At the optB86b-vdW level, the neutral point defect $\mathrm{Vac_{Cd}}$ (site 5 of 5) in monoclinic ZnCd$_5$S$_6$ (Pm, monoclinic) (24 atoms/cell) (remark: doubtful: the moment doesn't fit the electron count, so bands are partly filled on this k-mesh) shows a net spin magnetisation per cell of 1.393 Bohr magnetons and a largest local magnetic moment (spin contribution) of 0.219 Bohr magnetons.

According to hybrid DFT (HSE06), the point defect $\mathrm{Y_{Ti}}$ in L12 Pt$_3$Ti (Pm$\bar{3}$m, cubic) (substituted fraction x = 1/8) has a D(E) averaged from about 0.4 eV below to about 0.4 eV above E$_F$ of 0.208 states/eV per atom.

At the PBEsol0 level, Cu3Nb2O8 (P-1) (remark: not the ground state) shows a calculated HOMO-LUMO gap of 3.511 eV and a largest local magnetic moment (spin contribution) of 0.754 Bohr magnetons. As measured, it has an ordered moment of 0.69 μB (triclinic, polar helicoidal magnetic phase, powder, for Cu, 1.6 K).

At the DFT (PBEsol) level, the point defect $\mathrm{Ge_{Al}}$ in cubic AlZn$_7$ (Fm$\bar{3}$m, cubic) (substituted fraction x = 1/4) shows a D(E) averaged from about 0.4 eV below to about 0.4 eV above E$_F$ of 0.305 states/eV per atom.

At the MACE-MPA-0 (machine-learned potential) level, the neutral point defect $\mathrm{Vac_{Al}}$ in orthorhombic AlInCu$_2$O$_4$ (Pmma, orthorhombic) (32-site supercell, all Δμ = 0 relative to the elemental phases) shows an E$_f$ of 8.29 eV.

According to DFT (PBEsol), the (001) facet of orthorhombic CsI$_2$Br (Pnma, orthorhombic) (film 14.5 angstroms in thickness) has a calculated minimum direct band gap of 2.050 eV.

At the hybrid DFT (HSE06) level, the (111) facet of Cu3Au-type InPt$_3$ (film 9.2 angstroms in thickness) (remark: doubtful: it includes the strain energy of another functional's geometry) shows a surface energy σ of 1.46 J/m2.

According to HISS, a free-standing 2D crystal of rhombohedral CdI$_2$ (R$\bar{3}$m, rhombohedral) (1L) has a calculated E$_g$ of 3.82 eV. Experimentally, bulk CdI2 (hexagonal) has a band gap of 3.47 eV.

At the hybrid DFT (HSE06) level, a neutral N vacancy (site 6 of 7) in Hf2Zr4TiN7 (Cm) (42-atom cell, from the pure elements) (remark: doubtful: it includes the strain energy of another functional's geometry) shows an E$_f$ of 3.32 eV.

At the rev-vdW-DF2 level, monoclinic TiZrHfSe$_6$ (Cm, monoclinic) shows a D(E) averaged from about 0.4 eV below to about 0.4 eV above E$_F$ of 0.248 states/eV per atom and an energy relative to the composition-weighted average of Zr$_2$TiSe$_6$ and Hf$_2$TiSe$_6$ in their C2/m forms of 0.173 meV atom⁻¹.

According to SOGGA, trigonal Al$_2$EuGe$_2$ (P$\bar{3}$m1, trigonal) has a D(E) averaged from about 0.4 eV below to about 0.4 eV above E$_F$ of 1.460 states/eV per atom, a degree of spin polarisation around E$_F$ of 89.80 % and a largest local magnetic moment (spin contribution) of 6.503 Bohr magnetons.

At the DFT (PBEsol) level, the (11$\bar{2}$0) facet of rhombohedral ZnCd$_3$S$_3$Te (R3m, rhombohedral) (film 4.1 angstroms in thickness) shows an average nearest-neighbor distance ⟨d$_{NN}$⟩ of 2.331 Å, a geometric slab thickness excluding atomic radii of 4.378 Å and a closest atom–atom distance of 2.221 Å.

According to hybrid DFT (HSE06), the neutral point defect $\mathrm{Vac_{Se}}$ (next to 2 Hf and 1 Sn) in a sheet of Sn$_2$HfS$_2$Se$_4$ (27 atoms/cell) (remark: doubtful) has an electron affinity χ of 5.15 eV.

At the DFT (r2SCAN) level, the point defect $\mathrm{Te_{S}}$ in hexagonal beta-CuCNS (substituted fraction x = 1/8) shows a calculated max. energy gap near E$_F$ of 2.055 eV and a calculated HOMO-LUMO gap of 2.055 eV. Measurements on undoped CuCNS (P63mc) find a band gap of 3.6 eV.

At the DFT (r2SCAN) level, the (101) facet of tetragonal SnHf$_4$Ge (P4/mcc, tetragonal) (film 6.3 angstroms in thickness) shows a surface energy σ of 1.84 J/m2.

At the DFT (r2SCAN) level, the (10-10) surface of Mg5Bi (P-62m) (4.8 Å film) shows an average nearest-neighbor distance ⟨d$_{NN}$⟩ of 3.085 Å, a geometric slab thickness excluding atomic radii of 3.172 Å and a closest atom–atom distance of 3.053 Å.

According to rev-vdW-DF2, tetragonal CaMgTe$_2$Mo$_2$O$_{12}$ (P$\bar{4}$, tetragonal) has a cell volume per atom of 13.7 A^3/atom.

At the hybrid DFT (HSE06) level, the point defect $\mathrm{S_{O}}$ (6-fold site) in trigonal MgSr$_2$BaSi$_2$O$_8$ (P$\bar{3}$m1, trigonal) (substituted fraction x = 1/24) shows a calculated max. energy gap near E$_F$ of 6.148 eV and a calculated HOMO-LUMO gap of 6.148 eV.

At the r2SCAN+D3(BJ)-ATM level, the (10$\bar{1}$0) facet of hexagonal In$_3$CuIr$_2$Mg$_3$ (P$\bar{6}$2m, hexagonal) (film 19.8 angstroms in thickness) shows a calculated E$_g$ of 0.00 eV.

At the HISS level, the (100) surface of Ga4AlSb5 (I-4) (4.8 Å film) shows an electron affinity χ of 4.28 eV.

According to DFT (r2SCAN), the point defect $\mathrm{W_{V}}$ in scheelite-type VYO$_4$ (I4$_1$/a, tetragonal) (substituted fraction x = 1/4) has a lattice parameter a of 5.081 Å, a c lattice constant of 11.11 Å, a doped-site bond distance d$_{avg}$, averaged over the 4 nearest neighbours of 1.789 Å and a ΔV$_{atom}$/V$_{atom}$ of 1.222 %.

According to DFT (r2SCAN), rutile-type IrO$_2$ has a D(E) averaged from about 0.4 eV below to about 0.4 eV above E$_F$ of 0.464 states/eV per atom, an arithmetic mean of the Voigt and Reuss shear moduli of 107.6 GPa, a Hill-averaged Young's modulus of 288.3 GPa, a second-order elastic constant C$_{11}$ of 338.5 GPa, a second-order elastic constant C$_{12}$ of 281.3 GPa and a second-order elastic constant C$_{13}$ of 211.8 GPa.

At the DFT (r2SCAN) level, Y5Co2Si (Fmmm) shows a lattice parameter a of 10.48 Å, a b-axis length of 10.49 Å and a c lattice constant of 13.44 Å.

According to HISS, the (001) facet of orthorhombic CrThS$_3$ (Pnma, orthorhombic) (film 5.8 angstroms in thickness) (remark: not the ground state; doubtful: it includes the strain energy of another functional's geometry) has a surface energy σ of 0.41 J/m2.

According to DFT (r2SCAN), the neutral point defect $\mathrm{Vac_{Al}}$ (site 3 of 3) in monoclinic Al$_3$InSc$_3$N$_7$ (Cm, monoclinic) (42 atoms/cell) (remark: doubtful: the moment doesn't fit the electron count, so bands are partly filled on this k-mesh) has a net spin magnetisation per cell of 2.483 Bohr magnetons and a largest local magnetic moment (spin contribution) of 0.356 Bohr magnetons.

At the HISS level, a neutral As vacancy (next to 3 Ir and 6 Zr) in ZrIrAs (P31m) (27-atom cell) shows a D(E) averaged from about 0.4 eV below to about 0.4 eV above E$_F$ of 0.361 states/eV per atom.

According to PBEsol+DMFT, the neutral point defect $\mathrm{C_{N}}$ (next to 6 Ti) in rhombohedral Cr$_2$Ti$_2$CN$_3$ (R$\bar{3}$m, rhombohedral) (32 atoms/cell) has a largest long-lived d-shell local moment in the paramagnetic state of 2.247 Bohr magnetons and a max. d-shell μ$_{inst}$ of 2.739 Bohr magnetons.

At the DFT (r2SCAN) level, the neutral point defect $\mathrm{Au_{Pt}}$ in rhombohedral AuPdPt$_2$Mg$_4$ (R$\bar{3}$m, rhombohedral) (32 atoms/cell) shows an average outward displacement of the defect's nearest neighbors of 0.038 Å and a greatest distance moved by any host atom of 0.057 Å.

At the hybrid DFT (HSE06) level, the (100) facet of tetragonal Ni$_3$Sb (I4/mmm, tetragonal) (film 5.5 angstroms in thickness) (remark: doubtful: it includes the strain energy of another functional's geometry) shows a surface energy σ of 1.79 J/m2.

According to hybrid DFT (HSE06), the (100) surface of In4GaN5 (Imm2) (6.9 Å film) has a surface energy σ of 1.46 J/m2.

According to r2SCAN+D3(BJ), the neutral point defect $\mathrm{Vac_{Tl}}$ in orthorhombic TaTlFr$_2$O$_4$ (Imm2, orthorhombic) (32-site supercell, all Δμ = 0 relative to the elemental phases) has an E$_f$ of 2.02 eV.

According to TASK, rhombohedral Y$_2$Se$_3$ (R$\bar{3}$c, rhombohedral) has a hole eff. mass (directional harmonic avg.) of 0.563 m_e.